{"formula": "ordered GaSe0.5S0.5", "sg": "P-6m2", "xc": "PET-OMat-S+D3(BJ) (machine-learned potential)", "volume [Å³ per atom]": 22.9}
{"formula": "ordered TiPtSi0.5Ge0.5", "sg": "P-4m2", "xc": "MACE-MPA-0 (machine-learned potential)", "volume [Å³ per atom]": 17.5}
{"formula": "Ni8TiGeSi6", "sg": "R3", "xc": "AM05", "volume [Å³ per atom]": 11.6}
{"formula": "ordered In0.5Al0.5P0.75Sb0.25", "sg": "Amm2", "xc": "PBEsol+D3(BJ)", "volume [Å³ per atom]": 24.1}
{"formula": "ordered W0.5Mo0.5S2", "sg": "Cm", "xc": "PBE+D3(BJ)", "volume [Å³ per atom]": 17.3}
{"formula": "ordered Ga0.25Al0.75P", "sg": "Cc", "xc": "LDA", "volume [Å³ per atom]": 20.1}
{"formula": "intermetallic K3Ag", "sg": "Pm-3m", "xc": "PBE", "volume [Å³ per atom]": 48.4}
{"formula": "antiferrodistortive SrTiO3", "lab value": "volume = 11.84 Å³/atom (diffraction)", "xc": "r²SCAN", "volume [Å³ per atom]": 12.0}
{"formula": "indium gallium arsenide (In2GaAs3)", "sg": "P3m1", "xc": "SevenNet-l3i5 (machine-learned potential)", "volume [Å³ per atom]": 27.7}
{"formula": "ordered LiCl0.75Br0.25", "sg": "R-3m", "xc": "LDA", "volume [Å³ per atom]": 16.4}
{"formula": "ordered Ca3Si0.5Ge0.5O", "sg": "Imm2", "xc": "PBEsol", "volume [Å³ per atom]": 20.4}
{"formula": "ordered Al0.25Ga0.75Te0.5Se0.5", "sg": "P3m1", "xc": "PET-OMat-S+D3(BJ) (machine-learned potential)", "volume [Å³ per atom]": 27.2}
{"formula": "GeSiN2O", "sg": "P21", "xc": "MACE-MPA-0 (machine-learned potential)", "volume [Å³ per atom]": 13.2}
{"formula": "3C-SiC", "sg": "F-43m", "lab value": "volume = 10.35 Å³/atom (diffraction)", "xc": "LDA", "volume [Å³ per atom]": 10.2}
{"formula": "ordered Na0.5Li0.5Ta0.5Nb0.5S3", "sg": "R3", "xc": "optB88-vdW", "volume [Å³ per atom]": 20.8}
{"formula": "spinel HgIn2S4", "lab value": "volume = 22.57 Å³/atom (diffraction)", "xc": "PBE+D3(BJ)", "volume [Å³ per atom]": 23.5}
{"formula": "GeSc2Te4", "sg": "I-4m2", "xc": "PBEsol", "volume [Å³ per atom]": 27.9}
{"formula": "calcium beryllium germanide (CaBe2Ge2)", "sg": "P4/nmm", "lab value": "volume = 16.03 Å³/atom (diffraction)", "xc": "MACE-MPA-0 (machine-learned potential)", "volume [Å³ per atom]": 16.1}
{"formula": "Ga7P4Sb3", "sg": "R3", "xc": "PBE", "volume [Å³ per atom]": 24.3}
{"formula": "CuPt-ordered InGaSb2", "sg": "R3m", "xc": "PET-OMat-S (machine-learned potential)", "volume [Å³ per atom]": 33.3}
{"formula": "ordered Al0.5Ga1.5O3", "sg": "Cm", "xc": "PET-OMAD-S (machine-learned potential)", "volume [Å³ per atom]": 10.2}
{"formula": "Al3PAs2", "sg": "P3m1", "xc": "PET-OMat-S (machine-learned potential)", "volume [Å³ per atom]": 22.6}
{"formula": "ordered W0.25Mo0.75Se0.25Te1.75", "sg": "Pm", "xc": "PBE+D3(BJ)", "volume [Å³ per atom]": 23.6}
{"formula": "intermetallic GdCoNi4", "sg": "Cmmm", "xc": "PBEsol", "volume [Å³ per atom]": 13.2}